First-principles data

We ran DFT (PBEsol) on Y2Hf2O7 [C2/m] and found that its lowest optical phonon at the zone centre (negative if imaginary) is 62.06 cm⁻¹.
We ran hybrid DFT (HSE06) on KNaAg2C4N4 [#10] (at 8 GPa) and found that its lowest optical phonon at the zone centre (negative if imaginary) is 26.17 cm⁻¹.
When ScZrRuCo [#216] is calculated with hybrid DFT (HSE06) (remark: doubtful: a missing or small moment may come from starting with too little spin, or none), the lowest optical phonon at the zone centre (negative if imaginary) is 193.7 cm⁻¹.
When Ca2SiO4 [Pbam] is calculated with SevenNet-0 (machine-learned potential), the lowest optical phonon at the zone centre (negative if imaginary) is -195.3 cm⁻¹.
When MgCdO2 [#166] (+1.6% biaxial strain in the (0001) plane) is calculated with DFT (r2SCAN), the lowest optical phonon at the zone centre (negative if imaginary) is 159.8 cm⁻¹, the mean lattice thermal conductivity at 300 K is 7.343 W/(m K), the lattice thermal conductivity across the c axis at 300 K is 7.391 W/(m K), the lattice thermal conductivity along the c axis at 300 K is 7.247 W/(m K) and the mean lattice thermal conductivity at 300 K with a single isotope of each element is 7.502 W/(m K).
We ran hybrid DFT (HSE06) on La2Ge2Se [#166] and found that its lowest optical phonon at the zone centre (negative if imaginary) is 88.08 cm⁻¹.
When pyrite-type MgO2 (-4.5% biaxial strain in the (001) plane, other dimensions held) is calculated with optB88-vdW, the lowest optical phonon at the zone centre (negative if imaginary) is 210.8 cm⁻¹.
We ran r2SCAN+rVV10 on GeSe2 [#186] (-1.5% biaxial strain in the (0001) plane) and found that its lowest optical phonon at the zone centre (negative if imaginary) is 22.94 cm⁻¹.
We ran DFT (r2SCAN) on BaSr2ZnSi2O8 [#164] (-2.25% biaxial strain in the (11-20) plane, other dimensions held) and found that its lowest optical phonon at the zone centre (negative if imaginary) is 56.24 cm⁻¹, its mean electronic relative permittivity is 3.303 and its long-wavelength refractive index (mean over directions) is 1.817.
We ran r2SCAN+D3(BJ) on YAlO3 perovskite (+1.2% uniaxial strain along [100]) and found that its lowest optical phonon at the zone centre (negative if imaginary) is 133.4 cm⁻¹, its mean electronic relative permittivity is 3.837 and its long-wavelength refractive index (mean over directions) is 1.959. When unstrained YAlO3 (Pnma) is measured, the refractive index is 1.95 (298 K, Ce-activated). When unstrained YAlO3 (orthorhombic distorted perovskite (Pbnm), Pnma) is measured, the electronic permittivity is 3.7 (single crystal, along c, 300 K, spectroscopic ellipsometry).
When TiAgAl6 [#123] is calculated with PET-OMAD-S (machine-learned potential), the lowest optical phonon at the zone centre (negative if imaginary) is 44.59 cm⁻¹.
We ran HSE06+D3(BJ) on Al2IClBr4 [#1] and found that its lowest optical phonon at the zone centre (negative if imaginary) is 65.86 cm⁻¹.